DFT results

Crystal  Space group  System  experiment  Functional  Remark  Result
ordered GaSe0.5S0.5  -  ultrathin sheet  -  GGA-PBE  doubtful  conduction band minimum below the vacuum level 3.99 eV
InCu7O4  C2/m  -1% isotropic strain within the (100) plane  -  MACE-MPA-0 (machine-learned potential)  -  volume per atom 14.4 A^3/atom
alpha-lithium gallium oxide  -  -  LiGaO2 (Pna21): volume = 10.75 Å³/atom (diffraction)  PET-OMat-S (machine-learned potential)  -  volume per atom 9.2 A^3/atom
ordered AlAs0.25Sb0.75  R3m  +3% biaxial strain in (0001), no Poisson relaxation  -  GGA-PBEsol  -  ⟨dNN⟩ 2.633 Å; minimum distance from Al to its nearest neighbors 2.489 Å; longest Al–neighbour distance in the first coordination sphere 2.695 Å
cadmium(II) bromide  -  ultrathin sheet  -  HSE  -  calculated minimum direct band gap 4.211 eV
PtNi3GeSi3  Pm  uniaxially strained by +1.5% along [001]  -  GGA-PBE  -  longest Ge–neighbour distance in the first coordination sphere 2.527 Å; ⟨ε⊥⟩ -0.478 %
ScGa2AlO6  Cm  -  -  SCAN  -  electron effective mass 0.36 m0
CoPt  Pm-3m  -  -  GGA-PBEsol  doubtful: the cell is unstable against strain in DFT  elastic stiffness coefficient c11 129.9 GPa; elastic stiffness coefficient c12 299.1 GPa; elastic stiffness coefficient c44 143.6 GPa
In5NP3As  Cm  -  -  GGA-PBE  -  volume per atom 24.6 A^3/atom
Pt3NiGe2Si2  Pm  uniaxially strained by +1.2% along [001]  -  r²SCAN  -  volume per atom 15.1 A^3/atom
AgAl3  P-6m2  -  -  PET-MAD-S 1.6 (machine-learned potential)  -  volume per atom 16.3 A^3/atom
ScGa2N3  Imm2  -  -  r²SCAN  -  calculated minimum direct band gap 3.057 eV
La4TiCAs4  P-6m2  at 4 GPa  -  GGA-PBE  -  calculated energy band gap 0.00 eV
TaNb2CN2  P-6m2  +4.5% isotropic strain within the (0001) plane  -  GGA-PBEsol  -  volume per atom 11.7 A^3/atom
ilmenite-type calcium tin oxide  -  at 9 gigapascals  CaSnO3 (R-3) at ambient pressure: volume = 13.29 Å³/atom (diffraction)  GGA-PBEsol  -  volume per atom 12.6 A^3/atom
K2Sb4S7  C2/c  -  -  HSE06@PBE  -  calculated minimum direct band gap 2.414 eV
GeBi2Te4  R-3m  -  band gap = 0.2 eV (0 K)  LDA  -  calculated energy band gap 0.42 eV
B2 NiMn  -  -  -  GGA-PBEsol  -  mean density of states in a window of roughly ±0.2 eV centred on EF 0.778 states/eV per atom; spin polarisation of the electronic states near the Fermi level -65.10 %; maximum local spin moment 3.419 μ_B
ZrSnS4  -  ultrathin sheet, biaxially strained in plane by +1%  -  r²SCAN  -  conduction band minimum below the vacuum level 6.28 eV
Hf2ZrTiS8  P2/m  +2.25% shear strain between [010] and [001]  -  LDA  -  elastic strain energy 0.549 meV atom⁻¹; shear stress component 0.385 GPa
CuAu-ordered In0.5Ga0.5Sb  P-4m2  -  -  PBE+D4  doubtful: it includes the strain energy of another functional's geometry  formation enthalpy -0.05 eV atom⁻¹
KNaGa2O4  P-1  -  -  WC  -  formation enthalpy -1.95 eV atom⁻¹
sodium metasilicate  Cmc21  +2.4% biaxial strain in (010), no Poisson relaxation  -  GGA-PBEsol  doubtful  directional harmonic mean hole mass ⟨1/mh*⟩⁻¹ 3.280 m0
CaMg2Bi2  P-3m1  uniaxially strained by +1% along [1-100]  -  PBEsol+D3  -  lowest Γ-point phonon frequency excluding acoustic modes (imaginary reported as negative) 61.13 1/cm